| crystal | space group | case | expt. | theory | result |
|---|---|---|---|---|---|
| VFe | Pm-3m | - | volume = 12.32 Å³/atom (diffraction) | PBEsol | cell volume per atom 11 Å³ per atom |
| Sn3GeSi8 | Cm, No. 8 | - | - | PBEsol | calculated band gap Eg 0.0 eV |
| Al2PSb | P-4m2, No. 115 | -1.2% axial strain in the [100] direction | - | PET-OMat-S (machine-learned potential) | wavenumber of the lowest-lying optical phonon at the Brillouin zone centre (negative if imaginary) 95.50 cm^-1 |
| Cd3SeTe2 | P3m1, No. 156 | -2.4% axial strain in the [0001] direction | - | LDA | energy relative to the unstrained structure 3.247 meV atom⁻¹; uniaxial stress (+ tensile, − compressive) -1.301 GPa |
| Co2B | I4/mcm, No. 140 | - | ordered moment = 0.8 μB (tetragonal CuAl2-type, for Co) | LDA (VWN) | average DOS within approximately ±0.2 eV of the Fermi level 1.085 states/eV per atom; spin polarisation near the Fermi level -46.92 %; largest single-site spin moment (m_max) 0.783 μB |
| GaP | R-3m, No. 166 | - | GaP (F-43m): hole mass = 0.5 m_e (298 K) | PBE+D3(BJ) | harmonic mean of the directional hole effective masses 0.214 m0 |
| cubic LaAlO3 | Pm-3m | -2% biaxial strain in the (001) plane | unstrained LaAlO3 (perovskite, R-3c): band gap = 5.6 eV | HSE06 | calculated band gap Eg 4.4 eV |
| TlCl | Fm-3m, No. 225 | - | TlCl (cubic, Pm-3m): bulk modulus = 23.6 GPa (single crystal, 293 K, from single-crystal elastic constants) | PBEsol | B0 24 GPa |
| SrBi2O4 | - | 2D sheet, in-plane strain: -0.75%, biaxial | - | PET-OMAD-S (machine-learned potential) | energy relative to the unstrained structure 0.404 meV atom⁻¹; average in-plane stress (tensile positive) -0.470 N/m |
| TlScTi2S6 | Pmm2 | - | - | PBE0 | calculated band gap Eg 1.5 eV |
| Sn2SSe | Pmm2, No. 25 | -0.75% axial strain in the [001] direction | - | SevenNet-0 (machine-learned potential) | energy relative to the unstrained structure 0.079 meV atom⁻¹; uniaxial stress (+ tensile, − compressive) -0.130 GPa |
| ceria (CeO2) | - | +0.5% equibiaxial strain in (111) | unstrained CeO2 (Fm-3m): static permittivity = 26 (bulk) | PBEsol | static relative permittivity 30 |
| InGaS2 | P-6m2, No. 187 | - | - | LDA | electron band mass 0.14 m0 |
| cubic SrTiO3 | Pm-3m | +1% biaxial strain in the (001) plane | unstrained SrTiO3 (Pm-3m): band gap = 3.2 eV (powder, photoelectrochemical photocurrent spectrum) | GW (G0W0 from PBE) | calculated band gap Eg 3.1 eV |
| Cd2InGa3O8 | R-3m | -1.2% biaxial strain in the (0001) plane | - | PBEsol | cell volume per atom 12 Å³ per atom |
| KLaTi2Se6 | P4/mmm, No. 123 | - | - | PET-OMat-S (machine-learned potential) | cell volume per atom 25 Å³ per atom |